Calculated properties

GaInSb₂ in Cm was studied in PBEsol, where its density of states within about 0.2 eV of the Fermi level equals 0.394 states/eV per atom and its mean Fermi velocity equals 9.065 10⁵ m/s. Within PBE, the (11-20) surface of MgCdTe2 in R3m (7.0 Å film) is found to have an electron affinity of 3.6 eV. Within PBEsol, a neutral missing Ti atom (site 2 of 2) in Ti₂HfGeO₈ in Cmm2 (24-site supercell) is found to have a mean outward shift of the defect site's first shell of neighbours of 0.147 Å and a largest shift of a host atom of 0.186 Å. Zn₂Mg₃O₅ (010) in Immm (4.2 Å thick layer) was studied in LDA, where its electron affinity equals 3.1 eV. NbTa₂C₃ (001) in Immm (14.3 Å thick layer) was studied in PET-OMAD-S (machine-learned potential), where its surface energy equals 3.5 J/m2. The (100) surface of Ga5As3Sb2 in C2 (9.4 Å film) was studied in PBE, where its ionization energy equals 4.5 eV. Within LDA, rock-salt HfN (001) in Fm3̄m (13.5 Å thick layer) (remark: doubtful: it includes the strain energy of another functional's geometry) is found to have a surface energy of 1.9 J/m2. The (010) surface of AlNbO4 in Cmmm (6.5 Å film) was studied in HSE06@PBE, where its calculated band gap equals 4.9 eV. A (010) slab of InScYN₃ (about 7 Å thick, orientation given in the ordered crystal's axes, with lanthanum in place of the outermost yttrium) was studied in HSE06, where its calculated band gap equals 2.1 eV. A neutral O vacancy (site 1 of 3) in BaSrTiO4 in I4mm (35-atom cell) was studied in PBEsol (remark: doubtful: the moment doesn't fit the electron count, so bands are partly filled on this k-mesh), where its net spin moment of the cell equals 1.109 μB and its largest spin moment on one atom equals 0.086 μB. Within PBEsol, a neutral missing Ga atom in AlGaNAs in R3m (28-site supercell) is found to have a density of states within about 0.4 eV of the Fermi level of 0.176 states/eV per atom. C in Fd3̄m was studied in Tersoff (force field), where its volume equals 6 Å³/atom. In experiments on it, the volume is 5.67 Å³/atom (diffraction). ZnBaF₄ (010) in Cmc2₁ (21.8 Å thick layer) was studied in r2SCAN+D3(BJ)-ATM, where its ionization energy equals 7.6 eV. A neutral missing Si atom (next to 4 Si) in SiGe in P3m1 (Ge-rich limit, 32-atom supercell) was studied in PBEsol, where its defect formation energy equals 3.1 eV. Within WC, fct PtFe (110) (5.7 Å thick layer) (remark: doubtful) is found to have a spin polarisation near the Fermi level of -55.77 %. Within PBE, a Ga atom occupying an Al lattice site in AlIn₂ScO₆ in R3 (substituted fraction x = 1/4) is found to have a substitution energy of 2.9 eV. Within r2SCAN, the (110) surface of NbZrCN in P4/mmm (9.0 Å film) (remark: doubtful: it includes the strain energy of another functional's geometry) is found to have a surface energy of 1.4 J/m2. tetragonal SrSi₂ was studied in optB88-vdW, where its density of states within about 0.2 eV of the Fermi level equals 0.298 states/eV per atom. Se₃S in Im3̄m was studied in PBEsol, where its density equals 5.479 g/cm³, its mean distance to the nearest neighbour equals 2.731 Å, its lattice constant a equals 5.463 Å, its mean distance from Se to its 6 nearest neighbours equals 2.731 Å and its mean distance from S to its 6 nearest neighbours equals 2.731 Å. Within LDA, the (110) surface of LiIrGa2 in Fm-3m (8.5 Å film) is found to have a work function of 4.1 eV. Within PBE+D3(BJ), the (11-20) surface of CsKBr2 in P-3m1 (7.1 Å film) is found to have an ionization energy of 5.4 eV. Within r2SCAN, the (010) surface of CoNiGeSi in P21/m (9.7 Å film) is found to have a calculated band gap of 0.0 eV. Within r2SCAN+rVV10, a sheet of W2Se3Te in P21/m (2 layers) is found to have an ionization energy of 4.6 eV. Within r2SCAN+rVV10, a sheet of SbAsI6 in R3 (1 layer) (remark: doubtful: it includes the strain energy of another functional's geometry) is found to have an energy of formation of -0.5 eV/atom.